Computed values

Task: estimate the DFT-PBEsol result for scheelite SrWO4 (I41/a) (+0.75% uniaxial strain along [110]).
Answer: volume 14.4 Å³/atom

Q: What does MACE-MPA-0+D3(BJ) (machine-learned potential) give for Ag1 I5 Zn2 (P1, No. 1)?
A: The volume is 35.8 Å³/atom.

Task: estimate the DFT-PBEsol result for L12 Pt3In (Pm-3m, No. 221).
Answer: volume 15.9 Å³/atom
Measurements on Pt3In (Pm-3m) find a volume of 15.86 Å³/atom (diffraction).

Task: estimate the DFT-r2SCAN result for Ag2In2TeSe3 (C2).
Answer: volume 29.5 Å³/atom

Q: What does rVV10 give for ordered GaTe0.75Se0.25 (P3m1, No. 156) (6 GPa)?
A: The volume is 26.2 Å³/atom.

Q: What does DFT-PBEsol give for ordered Mg0.5Zn0.5O (P4/mmm, No. 123)?
A: The volume is 9.6 Å³/atom.

Q: What does DFT-PBEsol give for ordered Sr1.5Ca0.5NBr (R-3m, No. 166)?
A: The volume is 22.7 Å³/atom.

Task: estimate the DFT-PBEsol result for ordered Hg0.25Mg0.75Te0.5Se0.5 (Cmm2, No. 35).
Answer: volume 30.0 Å³/atom

Q: What does rVV10 give for SrPb3O4 (Pm)?
A: The volume is 18.7 Å³/atom.

Task: estimate the rev-vdW-DF2 result for Cs2 I6 K1 La1 (Fm-3m, No. 225).
Answer: volume 52.4 Å³/atom

Task: estimate the PET-MAD-S 1.6 (machine-learned potential) result for B4AlSb3As2 (Imm2) (+1.5% uniaxial strain along [001]).
Answer: volume 18.1 Å³/atom

Task: estimate the DFT-PBEsol result for Al2 Ga1 In1 N3 P1 (Pm, No. 6).
Answer: volume 13.8 Å³/atom

Task: estimate the DFT-HSE06 result for ordered K0.25Rb0.75SrAs (I4mm, No. 107).
Answer: volume 39.5 Å³/atom

Task: estimate the revPBE0 result for As5 B1 Ga4 (I-4m2, No. 119) (+2% axial strain in the [100] direction).
Answer: volume 21.4 Å³/atom

Q: What does optPBE-vdW give for AgAu2Cu9 (P-3m1)?
A: The volume is 13.7 Å³/atom.

Q: What does SevenNet-l3i5 (machine-learned potential) give for Ba1 Br1 Cl1 H1 (Pm, No. 6) (4 GPa)?
A: The volume is 24.9 Å³/atom.